Computed values

compound  space group  system  theory  remark  result  experiment
GeSi4  C2/m  (100) surface, 11.3 Å film, hydrogen-capped  PBE  -  ionization energy 4.79 eV  -
alpha-cristobalite SiO2  P43212  -  PET-OMat-S (machine-learned potential)  -  volume 15.3 Å³/atom  volume = 14.35 Å³/atom (diffraction)
MnS2  Pa-3  (001) facet, 8.2 Å film  PBE  doubtful: it includes the strain energy of another functional's geometry  surface energy 0.79 J/m2  -
C2HfTa  P4/mmm  (110) facet, 9.0 Å film  PBE  doubtful: it includes the strain energy of another functional's geometry  surface energy 1.48 J/m2  -